DFT results

When tetragonal LaC2 [I4/mmm] is calculated with PET-OMat-S (machine-learned potential), the average volume per atom is 17.1 Å3/atom. Measurements on it find a volume of 16.95 Å³/atom (diffraction).
We ran DFT (PBEsol) on Nb4TiCN4 [C2/m] (+3% uniaxial strain along [100]) and found that its average volume per atom is 10.5 Å3/atom.